DFT results

crystal  symmetry  case  theory  mean atomic volume [Å3/atom]  experiment
ordered Ta1.5Nb0.5O5  Pmm2  +2% biaxial strain in the (100) plane  PBEsol  12.8  -
lithium aluminum disulfide  R-3m  -  PET-OMat-S (machine-learned potential)  16.0  -
Hf2MnCo  P4/mmm  P4/mmm order with 33% unlike pairs  PBEsol  14.9  -
Zr2N  P4_2/mnm  -  PET-OMAD-S (machine-learned potential)  15.7  -
ordered In0.5Ga0.5P  P3m1  +1% uniaxial strain along [11-20]  PBE+D3(BJ)  23.4  -
GdCo3B2  P6/mmm  +1.5% uniaxial strain along [0001]  SevenNet-l3i5 (machine-learned potential)  11.1  unstrained GdCo3B2 (P6/mmm): volume 11.15 Å³/atom (diffraction)
Sr2HfTiO6  Pmm2  +3% biaxial strain in the (001) plane  MACE-MPA-0 (machine-learned potential)  13.9  -
RhAl4  I4/m  -  PBEsol  14.6  -
In2AlGaP3As  Amm2  -  r2SCAN  23.5  -
InGaAl2Se6  Cm  -  MACE-MPA-0 (machine-learned potential)  26.6  -
kesterite-type CNTSe  -  +0.5% biaxial strain in the (110) plane  PBEsol  21.5  -
hexagonal gallium(III) nitride  -  -3% biaxial strain in the (11-20) plane  GFN1-xTB (tight binding)  12.5  unstrained GaN (P63mc): volume 11.52 Å³/atom (diffraction)
CrN  P63/mmc  -  PBEsol  7.9  CrN (Fm-3m): volume 8.92 Å³/atom (diffraction)
RhCuAl2  P4/mmm  -1% biaxial strain in the (001) plane  PET-OMAD-S (machine-learned potential)  12.9  -
HfTiZr2O8  P-42m  -2% uniaxial strain along [001]  LDA  10.4  -
MnCo3  P4/mmm  -  MEAM (force field)  11.2  -